- ordered HgS<sub>0.2</sub>Te<sub>0.8</sub> [I4/mmm], on the lattice of Sn5STe4: PBE computed band-gap energy 0.00 eV
- Co<sub>3</sub>PtSi<sub>4</sub> [R3], +2.25% shear strain between [11-20] and [0001]: PBEsol avg. NN distance r<sub>NN</sub> 2.342 Å, smallest first-neighbour distance of cobalt 2.329 Å, largest Co–ligand distance in the first coordination shell 2.838 Å
- Na3As-type trirubidium arsenide, +2% biaxial strain in the (0001) plane: PBEsol (remark: doubtful) density of states N(E) averaged over approximately E<sub>F</sub> ± 0.2 eV 0.105 states/eV per atom
- CHfSiW [R3m]: PBE Fermi-surface average of v<sub>F</sub> 3.764 10⁵ m/s
- Ag<sub>3</sub>Sn [Pm-3m]: LDA density ρ 10.45 g/cc, avg. NN distance r<sub>NN</sub> 2.918 Å, lattice constant a 4.126 Å, average of the 12 shortest interatomic distances from the Sn site 2.918 Å [expt.: Ag3Sn (Pmmn): density = 9.83 g/cm³ (aged filings)]
- AgLuO<sub>12</sub>V<sub>4</sub> [P-1], -0.5% biaxial strain in the (001) plane: PBEsol lattice constant a 5.537 Å, b lattice parameter 7.060 Å, c-axis length 7.165 Å, density ρ 4.308 g/cc, avg. NN distance r<sub>NN</sub> 1.760 Å, smallest first-neighbour distance of oxygen 1.617 Å
- hexagonal GST147, -1% biaxial strain in the (0001) plane: rVV10 lattice constant a 4.334 Å, c-axis length 24.20 Å, density ρ 6.128 g/cc, avg. NN distance r<sub>NN</sub> 3.062 Å, smallest first-neighbour distance of germanium 3.043 Å, largest Ge–ligand distance in the first coordination shell 3.043 Å [expt.: unstrained GeSb4Te7 (hexagonal, P-3m1): a = 4.21, c = 23.65 Å; unstrained GeSb4Te7 (trigonal, P-3m1): density = 6.503 g/cm³ (calculated from lattice parameters)]
- MnS (manganous sulfide) [R-3m]: revPBE+U maximum local spin moment 4.515 μB [expt.: MnS (α, Fm-3m): ordered moment = 5 μB (for Mn, low temperature, neutron diffraction)]
- ordered Sn<sub>0.5</sub>Si<sub>0.5</sub>O<sub>2</sub> [Cmmm]: r²SCAN (remark: doubtful: it includes the strain energy of another functional's geometry) E<sub>f</sub> -2.21 eV atom⁻¹
- ordered CdS<sub>0.125</sub>Te<sub>0.875</sub> [Pmmm]: optB88-vdW (remark: doubtful) density of states N(E) averaged over approximately E<sub>F</sub> ± 0.4 eV 0.330 states/eV per atom
- HfReV [Imma], -1% uniaxial strain along [100]: PBEsol V/N 16.2 Å3/atom
- ScZn<sub>2</sub> [I4<sub>1</sub>/amd]: PBEsol computed band-gap energy 0.00 eV
- AsGaInN [P3m1]: PBEsol E<sub>f</sub> -0.11 eV atom⁻¹
- ordered MgS<sub>0.25</sub>Se<sub>0.25</sub>Te<sub>0.5</sub> [Amm2]: PET-MAD-S 1.6+D3(BJ) (machine-learned potential) V/N 28.3 Å3/atom
- GaSbSnTe<sub>4</sub>, nanosheet: LDA (remark: doubtful) workfunction 4.80 eV
- CdO<sub>3</sub>Zn<sub>2</sub> [Imm2]: PBEsol V/N 13.0 Å3/atom
- ordered Ga<sub>0.25</sub>Al<sub>0.75</sub>N [P-4m2], -3.6% biaxial strain in the (110) plane, other dimensions held: CHGNet 0.3.0 (machine-learned potential) lowest optical-branch frequency at the BZ center (negative for an imaginary mode) 152.7 cm⁻¹
- Fe<sub>3</sub>Ni<sub>4</sub>Pd<sub>2</sub>Pt<sub>3</sub> [Pmm2]: PBE E<sub>f</sub> -0.12 eV atom⁻¹
- F<sub>3</sub>MnO<sub>9</sub>V<sub>5</sub> [Amm2]: PBE+U maximum local spin moment 4.520 μB
- MgTiO3 [C2/m], +1.5% biaxial strain in the (001) plane: MACE-MPA-0+D3(BJ) (machine-learned potential) (remark: without LO-TO splitting) maximum zone-center phonon frequency (no LO-TO splitting) 828 cm⁻¹ [expt.: unstrained MgTiO3 (R-3): highest zone-centre phonon = 714 cm⁻¹ (powder, 293 K, Raman spectroscopy)]
- wurtzite AlN [P63mc]: PBEsol Voigt–Reuss–Hill shear modulus 119.2 GPa, Hill-averaged Young's modulus 298.9 GPa, C11 379.7 GPa, C12 137.2 GPa, C13 107.3 GPa [expt.: shear modulus = 131 GPa (ceramic, average over several tests, plate impact tests), Young's modulus = 350 GPa (hexagonal, ceramic), C11 = 410 GPa (wurtzite, 300 K), C12 = 140 GPa (hexagonal, single crystal, extracted by fitting measured SAW data, surface acoustic wave velocities), C13 = 98.9 GPa (single crystal, ultrasonic pulse-echo)]
- S<sub>9</sub>SeSn<sub>4</sub>V [P3m1], +1.2% biaxial strain in the (0001) plane: PBE+D3(BJ) density of states N(E) averaged over approximately E<sub>F</sub> ± 0.4 eV 0.203 states/eV per atom, spin polarization near the Fermi level 77.12 %, maximum local spin moment 1.302 μB, strain energy E<sub>s</sub> 2.672 meV atom⁻¹, average in-plane stress (σ<sub>xx</sub> + σ<sub>yy</sub>)/2 (tensile > 0) 1.561 GPa
- GeSc2SeTe3 [Imm2]: PBE V/N 28.1 Å3/atom
- Ga<sub>6</sub>N<sub>8</sub>SiZn [P-42m], +2.4% shear strain between [110] and [001]: PBEsol (remark: doubtful) orientationally averaged effective hole mass (harmonic average) 0.499 m₀
- BiS<sub>3</sub>Sb<sub>3</sub>Te<sub>3</sub>, nanosheet: LAK computed band-gap energy 1.10 eV
- w-boron nitride [P6<sub>3</sub>mc], +1% biaxial strain in the (10-10) plane: PBEsol c-axis length 4.247 Å, density ρ 3.440 g/cc, avg. NN distance r<sub>NN</sub> 1.561 Å, smallest first-neighbour distance of nitrogen 1.561 Å, largest N–ligand distance in the first coordination shell 1.591 Å, strain component in the direction normal to (10-10) -0.207 % [expt.: unstrained BN (w-BN, P63mc): a = 2.55, c = 4.213 Å (298 K, X-ray structural analysis); unstrained BN (wurtzite, P63mc): density = 3.48 g/cm³ (300 K)]
- InN<sub>3</sub>ScY [P3m1]: PBEsol (remark: without LO-TO splitting) maximum zone-center phonon frequency (no LO-TO splitting) 587 cm⁻¹
- Sn4CSi3 [Pmm2]: PET-OMat-S (machine-learned potential) lowest optical-branch frequency at the BZ center (negative for an imaginary mode) 38.23 cm⁻¹
- SiO2 [Fddd]: PBE V/N 14.1 Å3/atom [expt.: SiO2 (P3221): volume = 12.55 Å³/atom (diffraction)]
- TiP (titanium(III) phosphide) [P6<sub>3</sub>/mmc], on the lattice of TiAs: r2SCAN+rVV10 computed band-gap energy 0.00 eV
- Sc<sub>2</sub>SnZn [P4/mmm], on the lattice of Sc2ZnPb: PBEsol computed band-gap energy 0.00 eV
- Hf3GeO8 [Cm]: PBEsol density ρ 7.836 g/cc, avg. NN distance r<sub>NN</sub> 1.971 Å, lattice constant a 10.99 Å, b lattice parameter 3.916 Å, c-axis length 7.759 Å, cell angle beta (conventional cell) 110.8 °